Computed values

Crystal & Space group & Case & Functional & Remark & Result & measured \\
\hline
indium aluminum nitride (In2AlN3) & Cmc21, no. 36 & (100) plane strained biaxially by +2.25% & PBEsol+D3 & - & conduction-band effective mass 0.09 m_0 & - \\
hafnium zirconium iodide (HfZrI8) & P2, no. 3 & - & PBE+D3(BJ) & - & hole eff. mass (directional harmonic avg.) 0.637 m_0 & - \\
TaNbW2 intermetallic & F-43m, no. 216 & at a pressure of 6 GPa & DFT-PBEsol & - & lowest zone-center optical phonon frequency (negative if imaginary) 171.0 cm⁻¹ & - \\
cubic BaTiO3 & - & (110) plane strained biaxially by +1.6% & rigid-ion Morse (force field) & - & strain energy 6.866 meV atom⁻¹; mean in-plane stress σ_∥ (positive = tensile) 5.231 GPa & - \\
Eu2STe & P4/mmm, no. 123 & - & PET-OMat-S (machine-learned potential) & - & bulk modulus B_0 41 GPa & - \\
aluminum gallium sulfide (Al3GaS6) & R3, no. 146 & +0.75% [0001] uniaxial strain & DFT-PBE & - & cell volume per atom 17.9 Å³/atom & - \\
HfZr2TiO8 & C222 & - & DFT-PBE & - & conduction-band effective mass 0.87 m_0 & - \\
MoNi intermetallic & P4/mmm, no. 123 & (001) plane strained biaxially by +1.6% & DFT (LDA) & - & cell volume per atom 12.6 Å³/atom & - \\
Be3MgO4 & I-42m & - & DFT (r2SCAN) & - & cell volume per atom 7.9 Å³/atom & - \\
12R-PbI2 & - & - & r2SCAN+rVV10 & - & cell volume per atom 42.4 Å³/atom & volume = 41.84 Å³/atom (diffraction) \\
Cd2STe & P3m1 & +4.5% biaxial strain in the (0001) plane & Stillinger-Weber (force field) & without LO-TO splitting & highest phonon wavenumber at q = 0 (without LO–TO splitting) 324 cm⁻¹ & - \\
In2GaBi3 & Imm2 & - & PBE+D3(BJ) & doubtful & electronic density of states near the Fermi level (within about 0.2 eV) 0.102 states/eV per atom & - \\
Mo4Se7Te & Cm, no. 8 & -1% [001] uniaxial strain & r2SCAN+D3(BJ) & - & d_max from Te to its first coordination shell 2.700 angstrom; average transverse strain 0.217 % & - \\
Si2CGe & P-4m2 & -1% biaxial strain in the (001) plane & DFT-PBE & - & (001) out-of-plane strain 0.664 % & - \\
WTe2 & - & sheet & PET-OMAD-S (machine-learned potential) & - & lowest zone-center optical phonon frequency (negative if imaginary) 118.9 cm⁻¹ & - \\
Rb4Fe3HgF12 & R-3m & - & DFT (r2SCAN) & - & maximum site-projected spin moment 3.780 Bohr magnetons & - \\
GeZnSSe & P-6m2, no. 187 & - & HSEsol & doubtful: the step to a band edge, which was taken from another method's bands, may not hold here & calculated lowest direct band-gap energy E_dir 0.986 eV & - \\
titanium iron oxide (TiFe5O8) & R-3m, no. 166 & - & PBE+U & - & lattice parameter along the a axis 6.035 angstrom; lattice parameter c 14.99 angstrom & - \\
zinc-blende ZnSe & F-43m & -1% biaxial strain in the (001) plane & DFT-PBEsol & doubtful & one-third of the trace of the high-frequency dielectric tensor 7.452; polarization-averaged long-wavelength refractive index 2.730 & unstrained ZnSe (F-43m): electronic permittivity = 5.9, refractive index = 2.44 (at 2300 nm) \\
α-BiB3O6 & C2, no. 5 & - & DFT-PBEsol & - & lowest zone-center optical phonon frequency (negative if imaginary) 125.5 cm⁻¹; one-third of the trace of the high-frequency dielectric tensor 3.495; polarization-averaged long-wavelength refractive index 1.869 & electronic permittivity = 2.9 (monoclinic, single crystal, along b, 300 K, polarized IR reflectivity), refractive index = 1.9518 (at 589 nm, greatest principal value) \\
barium oxide (BaO) & P4/nmm, no. 129 & - & DFT (LDA) & without LO-TO splitting & highest phonon wavenumber at q = 0 (without LO–TO splitting) 319 cm⁻¹ & BaO (Fm-3m): highest zone-centre phonon = 146 cm⁻¹ (infrared TO mode) \\
MoMnP2 & P-3m1 & on the lattice of CrMnP2 & revPBE & - & electronic density of states near the Fermi level (within about 0.2 eV) 0.432 states/eV per atom; average electron speed at the Fermi level 4.098 10⁵ m/s; spin polarization near E_F -7.52 %; maximum site-projected spin moment 1.368 Bohr magnetons & - \\
NiCuIn intermetallic & P3m1, no. 156 & - & RPBE & - & electronic density of states near the Fermi level (within about 0.4 eV) 0.501 states/eV per atom & - \\
Rb3NbO8 & I-42m & -1% biaxial strain in the (100) plane & DFT-PBE & - & calculated lowest direct band-gap energy E_dir 2.989 eV & - \\
PbAl2HfO6 & P4/mmm & - & MACE-MPA-0 (machine-learned potential) & - & c44 116.7 GPa; Poisson's ratio (Hill) 0.249; longitudinal sound speed in the polycrystalline material 6.022 km s⁻¹; polycrystalline transverse sound velocity 3.482 km s⁻¹; Debye temperature from elastic constants 524.8 K & - \\
Ba3Ga3Si2NbO14 & P321, no. 150 & +3.6% [1-100]/[0001] shear strain & PET-OMat-S (machine-learned potential) & - & strain energy 2.984 meV atom⁻¹; shear stress τ 1.777 GPa & - \\
lead cadmium fluoride (PbCdF4) & P4/mmm, no. 123 & -1.5% [110] uniaxial strain & DFT-PBE & - & lattice parameter along the a axis 4.006 angstrom; lattice parameter c 5.846 angstrom; ρ_calc 7.004 g/cm³; mean nearest-neighbour (NN) spacing 2.438 angstrom; shortest Cd–neighbor distance in the first coordination shell 2.416 angstrom; d_max from Cd to its first coordination shell 2.416 angstrom & - \\
gallium aluminum phosphide (Ga2AlP3) & C222, no. 21 & (010) plane strained biaxially by +3% & DFT-PBE & doubtful & conduction-band effective mass 0.34 m_0 & - \\
PdNi intermetallic & P-6m2, no. 187 & (10-10) plane strained biaxially by -1.5% & DFT-PBE & - & electronic density of states near the Fermi level (within about 0.2 eV) 1.930 states/eV per atom; average electron speed at the Fermi level 1.975 10⁵ m/s; spin polarization near E_F -83.09 %; maximum site-projected spin moment 0.881 Bohr magnetons; strain energy 4.505 meV atom⁻¹; mean in-plane stress σ_∥ (positive = tensile) -3.775 GPa & - \\
ZrGe3Si2N8 & C2, no. 5 & (001) plane strained biaxially by -3% & DFT-PBEsol & - & lattice parameter along the a axis 9.375 angstrom; b-axis lattice constant 6.486 angstrom; lattice parameter c 6.581 angstrom; ρ_calc 5.275 g/cm³; mean nearest-neighbour (NN) spacing 1.766 angstrom; shortest Zr–neighbor distance in the first coordination shell 2.013 angstrom & - \\
cubic Ba2BiTaO6 & Fm-3m, no. 225 & +1.5% [001] uniaxial strain & DFT-PBEsol & - & conduction-band effective mass 0.64 m_0 & - \\
MoSeTe & P-6m2 & - & vdW-DF & without LO-TO splitting & highest phonon wavenumber at q = 0 (without LO–TO splitting) 305 cm⁻¹ & - \\